First-principles data

Crystal & Space group & System & Method & Remark & Result & expt. \\
\hline
IrCu & P6̄m2, hexagonal & - & DFT-PBE & doubtful & ħω_p,c 3.972 eV & - \\
PbO (lead monoxide) & Pmn2₁, orthorhombic & - & DFT (LDA) & - & cell volume per atom 17.6 Å³ per atom & PbO (P4/nmm): volume 19.64 Å³/atom (2 K, diffraction) \\
FeCoNi & P3m1, trigonal & - & MEAM (force field) & - & cell volume per atom 11.3 Å³ per atom & - \\
TiSn₃S₈ & R3̄m, rhombohedral & uniaxial [11̄00] strain of +2%, laterally clamped & DFT (LDA) & - & calculated band gap 0.38 eV & - \\
delafossite copper indium oxide & R3̄m, rhombohedral & biaxially strained by -3% in the (0001) plane & PET-OMat-S (machine-learned potential) & - & energy relative to the unstrained structure 14.55 meV/atom; mean in-plane stress σ∥ (positive = tensile) -5.612 GPa & - \\
berthierite (FeSb₂S₄) & Pnma, orthorhombic & -1.6% uniaxial strain parallel to [100] & DFT-PBEsol & doubtful & cell volume per atom 18.8 Å³ per atom & unstrained FeSb2S4 (Pnma): volume 21.77 Å³/atom (diffraction) \\
CuAu-ordered Ga₀.₅Al₀.₅N & P4̄m2, tetragonal & biaxially strained by +1.5% in the (110) plane & DFT (LDA) & - & calculated band gap 2.68 eV & - \\
Ge3Si13 & Cm & -1% uniaxial strain along [100] & GFN1-xTB (tight binding) & - & cell volume per atom 22.2 Å³ per atom & - \\
In₅N₂Sb₃ & I4̄m2, tetragonal & - & DFT (LDA) & - & formation energy 0.11 eV atom⁻¹ & - \\
rutile magnesium difluoride & - & - & DFT-PBE & without LO-TO splitting & top zone-centre optical mode 494 cm-1 & highest zone-centre phonon 515 cm⁻¹ (polarized Raman scattering at room temperature) \\
LuYAl₂O₆ & R32, rhombohedral & biaxially strained by +2% in the (0001) plane & DFT-PBE & - & cell volume per atom 10.5 Å³ per atom & - \\
Fe₂Co₃Mn₃ & R3̄m, rhombohedral & - & SevenNet-0 (machine-learned potential) & - & frequency of the lowest Γ-point optical mode (negative values denote imaginary frequencies) 72.57 cm-1 & - \\
PrLuAgZn & P4mm, tetragonal & - & SevenNet-l3i5 (machine-learned potential) & - & arithmetic mean of the Voigt and Reuss shear moduli 23.20 GPa; polycrystalline Young's modulus (Hill) 61.80 GPa; elastic stiffness coefficient c11 78.49 GPa; elastic stiffness coefficient c12 48.14 GPa; elastic stiffness coefficient c13 51.93 GPa; elastic stiffness coefficient c33 94.32 GPa & - \\
HfSiC₂ & P6₃mc, hexagonal & biaxially strained by +0.8% in the (0001) plane & DFT-PBEsol & - & directionally averaged hole effective mass (harmonic mean) 0.431 mₑ; energy relative to the unstrained structure 1.364 meV/atom; mean in-plane stress σ∥ (positive = tensile) 2.111 GPa & - \\
Ta₂Co & I4/mcm, tetragonal & biaxially strained by +2% in the (001) plane & DFT-PBE & - & cell volume per atom 15.9 Å³ per atom & unstrained Ta2Co (I4/mcm): volume 15.49 Å³/atom (diffraction) \\
CuMgO₂ & P6̄m2, hexagonal & - & DFT (LDA) & doubtful & average Mg-site bond length (4 nearest neighbors) 2.000 angstrom & - \\
Ga₆PN₅ & P31m, trigonal & - & DFT-PBEsol & - & εs 12.0 & - \\
Li₂La₂Ti₃O₁₀ & I4/mmm, tetragonal & at p = 4 GPa & DFT-PBEsol & - & lattice constant a 3.823 angstrom; length of lattice vector c 25.55 angstrom; D_calc 5.293 g/cm^3; mean nearest-neighbor separation 1.961 angstrom; minimum first-shell distance around La 2.499 angstrom; maximum first-shell La–neighbour separation r_max 2.844 angstrom & Li2La2Ti3O10 (I4/mmm) at ambient pressure: a = 3.83, c = 26.56 Å (powder X-ray diffraction) \\
ScRu₃C & Pm3̄m, cubic & - & DFT-PBE & - & DOS within ~0.2 eV of EF 0.683 states/eV per atom; arithmetic mean of the Voigt and Reuss shear moduli 141.3 GPa; polycrystalline Young's modulus (Hill) 354.1 GPa; elastic stiffness coefficient c11 472.8 GPa; elastic stiffness coefficient c12 121.6 GPa; elastic stiffness coefficient c44 122.2 GPa & - \\
GaSe (gallium(II) selenide) & - & two-dimensional crystal & DFT-r2SCAN & - & conduction-band effective mass 0.17 mₑ & - \\
Co₃PdB₂ & Fmm2, orthorhombic & +3% uniaxial strain parallel to [001] & WC & - & DOS within ~0.2 eV of EF 1.178 states/eV per atom; spin polarization ratio near the Fermi energy -54.40 %; maximum spin magnetic moment on a single atom 0.966 Bohr magnetons & - \\
Li₂HfWO₆ & P4/m, tetragonal & - & DFT-PBEsol & - & arithmetic mean of the Voigt and Reuss shear moduli 91.46 GPa; polycrystalline Young's modulus (Hill) 226.9 GPa; elastic stiffness coefficient c11 224.7 GPa; elastic stiffness coefficient c12 110.1 GPa; elastic stiffness coefficient c13 48.14 GPa & - \\
SnGeSe4 & - & sheet & DFT-r2SCAN & doubtful: it includes the strain energy of another functional's geometry & formation energy -0.26 eV atom⁻¹ & - \\
MnCoNi2 & Pmm2 & -3% biaxial strain in the (001) plane & PET-OMat-S (machine-learned potential) & - & energy relative to the unstrained structure 13.88 meV/atom; mean in-plane stress σ∥ (positive = tensile) -7.372 GPa & - \\
SrZnOTe & Cmcm, orthorhombic & - & DFT-PBEsol & - & frequency of the lowest Γ-point optical mode (negative values denote imaginary frequencies) -217.2 cm-1 & - \\
Pb2HfRuO6 & I4/m & -2.4% biaxial strain in the (110) plane & DFT-PBEsol & - & DOS within ~0.2 eV of EF 0.314 states/eV per atom; spin polarization ratio near the Fermi energy -71.93 %; maximum spin magnetic moment on a single atom 1.328 Bohr magnetons; mean in-plane stress σ∥ (positive = tensile) -11.02 GPa & - \\
Co₃Se₄ (tricobalt tetraselenide) & Fd3̄m, cubic & at the lattice parameters of Co₃S₄ & PW91 & - & DOS within ~0.4 eV of EF 0.499 states/eV per atom & - \\
TaIrNi & Pnma, orthorhombic & - & DFT-PBEsol & - & calculated band gap 0.00 eV & - \\
ordered AlAs₀.₇₅Sb₀.₂₅ & R3m, rhombohedral & biaxially strained by -1% in the (0001) plane & PBE+D3(BJ) & - & calculated band gap 0.66 eV & - \\
ScTi₃C₄ & Cmmm, orthorhombic & - & MACE-MPA-0 (machine-learned potential) & without LO-TO splitting & top zone-centre optical mode 704 cm-1 & - \\
Sn & Pmmn & - & MS2 & - & DOS within ~0.4 eV of EF 0.541 states/eV per atom & - \\
ScPtNiSi2 & I4mm & - & MACE-MPA-0 (machine-learned potential) & - & arithmetic mean of the Voigt and Reuss shear moduli 24.27 GPa; polycrystalline Young's modulus (Hill) 68.73 GPa; elastic stiffness coefficient c11 160.1 GPa; elastic stiffness coefficient c12 109.7 GPa; elastic stiffness coefficient c13 145.4 GPa; elastic stiffness coefficient c33 172.6 GPa & - \\